First-principles data

tetragonal HfZrPd2Cu2Al2 (space group P-4m2, no. 115), Si on the Al site (site 1 of 2), 1/8 substitution by DFT-PBEsol -> energy of substitution 0.32 eV
hexagonal Nb2PdAl3 (space group P63/mmc, no. 194) by DFT-PBEsol -> N(E) within ~0.4 eV of E_F 0.434 states/eV per atom
cubic PtBiAs (space group P213, no. 198) by SevenNet-l3i5 (machine-learned potential) -> bulk modulus 95 GPa
cubic SrIrSi (space group P213, no. 198), (001)-oriented surface, film thickness 9.7 Å by HSEsol -> theoretical band gap E_g 0.00 eV
triclinic Sr4Hf3ZrO12 (space group P-1, no. 2), Ba on the Sr site (site 2 of 2), 1/8 substitution by AK13 -> theoretical largest gap near E_F 4.635 eV, theoretical ε(lowest unoccupied) − ε(highest occupied) 4.635 eV
orthorhombic MoPd2Ge3 (space group Pmc21, no. 26), (110)-oriented surface, film thickness 10.0 Å by DFT-HSE06 -> N(E) within ~0.2 eV of E_F 0.328 states/eV per atom
cubic BaSnO3 (space group Pm-3m) by vdW-DF3-opt1 -> cell volume per atom 14.2 Å^3/atom; vs measured: volume 13.87 Å³/atom (diffraction)
hexagonal NbAg2 (space group P6/mmm, no. 191) by DFT (LDA) -> N(E) within ~0.4 eV of E_F 0.437 states/eV per atom
SrNiF4 (space group Cmc21), (010) surface, 21.5 Å film by DFT (LDA) (remark: not the ground state; doubtful: it includes the strain energy of another functional's geometry) -> surface formation energy 0.60 J/m²
rhombohedral Ti2SnN (space group R3m, no. 160), (11-20)-oriented surface, film thickness 6.1 Å by DFT-r2SCAN -> theoretical band gap E_g 0.00 eV
orthorhombic VNb2TaO8 (space group Imm2, no. 44) by DFT-PBEsol (remark: not the ground state; doubtful) -> lowest zone-center optical phonon frequency (negative if imaginary) 97.86 1/cm
trigonal Ba3CaFe2O9 (space group P-3m1, no. 164), Cu on the Fe site, 1/6 substitution by DFT-r2SCAN -> net μ_spin per cell 3 μ_B, maximum spin magnetic moment on a single atom 2.390 μ_B
monoclinic CsCrTe2 (space group C2/m, no. 12) by PBEsol+DMFT -> largest local d moment surviving at long times in the paramagnet 3.486 μ_B, largest instantaneous d-shell magnetic moment 3.671 μ_B
Rh3Cu (space group R-3m), (11-20) surface, 4.0 Å film by MACE-MPA-0 (machine-learned potential) -> surface formation energy 2.12 J/m²
WMoS3Te (space group Pm), sheet, 1 layer by r²SCAN+D3(BJ) -> conduction-band effective mass 0.48 m_0
AuCu2GeTe4 (space group I-42m), neutral Ge interstitial, 32-atom cell, from the pure elements by DFT-HSE06 (remark: doubtful: it includes the strain energy of another functional's geometry) -> energy of formation 0.37 eV
tetragonal Sr2AlBiO6 (space group I4/m, no. 87), (100)-oriented surface, film thickness 8.3 Å by DFT-HSE06 -> theoretical band gap E_g 1.62 eV
monoclinic NiAu2 (space group C2/m, no. 12) by DFT-PBEsol -> length of lattice vector a 9.361 angstrom, b-axis lattice constant 2.828 angstrom, lattice parameter c 7.297 angstrom, crystal density 16.94 g/cm³, average nearest-neighbour interatomic distance 2.560 angstrom, β (conventional cell) 113.2 deg
monoclinic WMo2S4Te2 (space group Cm, no. 8) by HSE06+D3 -> theoretical E_g (direct) 1.990 eV
monoclinic Hf2Mo3Ge4 (space group P21/c, no. 14) by PET-OMAD-S (machine-learned potential) (remark: without LO-TO splitting) -> highest-frequency Γ mode without LO–TO splitting 301 1/cm
monoclinic Zr2Ta2WC5 (space group C2/m, no. 12), (100)-oriented surface, film thickness 9.2 Å by DFT-r2SCAN -> surface formation energy 3.31 J/m²
triclinic Ga2AlPSb2 (space group P1, no. 1), neutral Al-on-Ga antisite (site 3 of 4), 36-site supercell by TASK -> theoretical largest gap near E_F 1.101 eV, theoretical ε(lowest unoccupied) − ε(highest occupied) 1.101 eV
monoclinic Sr2HfTiO6 (space group C2/m, no. 12) by DFT-r2SCAN -> length of lattice vector a 9.774 angstrom, b-axis lattice constant 5.653 angstrom, lattice parameter c 5.679 angstrom
orthorhombic Sr2Pt5Ag5 (space group Pmmm, no. 47), Li on the Ag site (12-fold site), 1/10 substitution by DFT-HSE06 -> energy of substitution -0.67 eV
ScOF (space group Fddd) by DFT-HSE06 -> length of lattice vector a 6.977 angstrom, b-axis lattice constant 8.031 angstrom, lattice parameter c 9.943 angstrom
tetragonal TiTaIn2 (space group P4/mmm, no. 123) by DFT-HSE06 -> N(E) within ~0.2 eV of E_F 0.379 states/eV per atom, mean magnitude of the group velocity on the Fermi surface 6.407 10⁵ m/s
orthorhombic Zr3Ni4Si4 (space group Immm, no. 71), neutral native Si interstitial, supercell size: 33 atoms, reference: pure elements by DFT-PBEsol -> energy of formation 2.22 eV
orthorhombic Mn5B2Ge (space group Fmmm, no. 69), neutral B-on-Ge antisite, 32-site supercell by DFT-r2SCAN -> N(E) within ~0.4 eV of E_F 0.500 states/eV per atom, spin polarization around the Fermi energy 29.51 %, net μ_spin per cell 38.13 μ_B, maximum spin magnetic moment on a single atom 2.614 μ_B
RhMn3Se8 (space group P-3m1) by rVV10 -> N(E) within ~0.4 eV of E_F 0.445 states/eV per atom, spin polarization around the Fermi energy 5.30 %, shear modulus (VRH average) 19.21 GPa, E_VRH 50.55 GPa, elastic stiffness c11 95.83 GPa, elastic stiffness c12 35.92 GPa
orthorhombic ScInZnSe3 (space group Cmcm, no. 63), (110)-oriented surface, film thickness 7.5 Å by vdW-DF (remark: doubtful: it includes the strain energy of another functional's geometry) -> surface formation energy 0.46 J/m²
tetragonal Ti3Mo2Al (space group P4/mmm, no. 123), (110)-oriented surface, film thickness 9.1 Å by DFT-r2SCAN -> average nearest-neighbour interatomic distance 2.640 angstrom, distance between the top and bottom atomic planes of the slab 7.130 angstrom, minimum atomic pair distance r_min 2.572 angstrom
monoclinic HfZrS2Se2 (space group P2/m, no. 10), P on the Se site (next to 3 Zr), 1/8 substitution by DFT (LDA) (remark: doubtful: it includes the strain energy of another functional's geometry) -> energy of substitution 1.87 eV